Calculated properties

GGA-PBEsol run on GaBP2 (space group R3m), -3% biaxial strain in the (0001) plane finished: cell volume per atom = 14.9 Å3/atom
GGA-PBE run on Cu3NbSe2S2 (space group Cmm2), -1% biaxial strain in the (001) plane finished: cell volume per atom = 22.0 Å3/atom
GGA-PBE run on CsCl-type IRb (space group Pm3̄m) finished: cell volume per atom = 45.4 Å3/atom; vs experimental value: IRb (Fm-3m): volume = 49.21 Å³/atom (diffraction)
vdW-DF-cx run on ordered Sn₀.₅Ge₀.₅O (space group P4/nmm) finished: cell volume per atom = 16.1 Å3/atom
MACE-MPA-0 (machine-learned potential) run on L12 Ir₃Zr, +1% (001) biaxial strain finished: cell volume per atom = 16.0 Å3/atom; vs experimental value: unstrained Ir3Zr (Pm-3m): volume = 15.29 Å³/atom (diffraction)
EAM (force field) run on ordered W₀.₅Mo₀.₅Co₃ (space group P6̄m2), [0001] axis strained uniaxially by -1% finished: cell volume per atom = 12.1 Å3/atom
SevenNet-0 (machine-learned potential) run on TaWN2 (space group P3m1) finished: cell volume per atom = 12.6 Å3/atom
SevenNet-l3i5 (machine-learned potential) run on ordered Ta₀.₂₅Nb₀.₇₅S₂ (space group C2/m), external pressure of 5 GPa finished: cell volume per atom = 19.0 Å3/atom
MACE-MPA-0 (machine-learned potential) run on ordered PbSn₀.₅Ge₀.₅S₃ (space group Amm2) (remark: doubtful: it relaxed to a cell whose proportions differ from the given one's by over 8%) finished: cell volume per atom = 31.6 Å3/atom
GGA-PBE run on Hf4Si3Ge (space group Cmmm) finished: cell volume per atom = 18.2 Å3/atom
GGA-PBEsol run on HgMnSSe (space group P3m1), external pressure of 2 GPa finished: cell volume per atom = 24.2 Å3/atom
rigid-ion Morse (force field) run on Ba₂O₉SrTi₃ (space group Pmm2) (remark: doubtful) finished: cell volume per atom = 12.6 Å3/atom
GGA-PBE run on LaO₇ScSi₂ (space group C2), +2.4% (010) biaxial strain finished: cell volume per atom = 13.4 Å3/atom
MACE-MPA-0 (machine-learned potential) run on Cu3Au-type CdPt₃ finished: cell volume per atom = 16.5 Å3/atom
PW91 run on fluorite-type BaF₂, -1% (110) biaxial strain finished: cell volume per atom = 20.2 Å3/atom; vs experimental value: unstrained BaF2 (Fm-3m): volume = 19.86 Å³/atom (diffraction)
r2SCAN+D4 run on Ga3AlAs3Sb (space group Amm2) finished: cell volume per atom = 24.0 Å3/atom
rev-vdW-DF2 run on HfCl3 (space group P-31m) finished: cell volume per atom = 23.3 Å3/atom
r²SCAN run on MoSi₆W₂ (space group C222), -1% (001) biaxial strain finished: cell volume per atom = 13.1 Å3/atom
GGA-PBE run on rock-salt InSb finished: cell volume per atom = 29.0 Å3/atom; vs experimental value: InSb (F-43m): volume = 33.85 Å³/atom (diffraction)
PET-OMat-S (machine-learned potential) run on BaBiSr (space group Imm2) finished: cell volume per atom = 43.6 Å3/atom
Stillinger-Weber (force field) run on ordered Cd₀.₂Zn₀.₈S (space group P3m1), +1% (0001) biaxial strain finished: cell volume per atom = 20.9 Å3/atom
GGA-PBEsol run on ordered Ge₀.₅Si₂.₅N₄ (space group Pm) finished: cell volume per atom = 10.8 Å3/atom
AM05 run on CdHg₅S₆ (space group Pm) finished: cell volume per atom = 25.6 Å3/atom
MACE-MPA-0 (machine-learned potential) run on BiIn₂LaO₆ (space group R32) finished: cell volume per atom = 14.4 Å3/atom